Calculated properties

Ga₃Te₄ (I4₁/amd), Ge_Ga (6-fold site), 1 in 12
functional: PBE
substitutional energy: 0.35 eV

CrVO₄-III
functional: PBE
mean atomic volume: 11.9 Å3/atom
lab value: volume 11.38 Å³/atom (diffraction)

HfZrTi₆O₁₆ (Pmmm)
functional: MACE-MPA-0 (machine-learned potential)
E_form: -3.26 eV per atom

CsCl-type YAu, Au_Y×, 32-atom cell, Au-rich
functional: PBEsol
energy of formation: -0.94 eV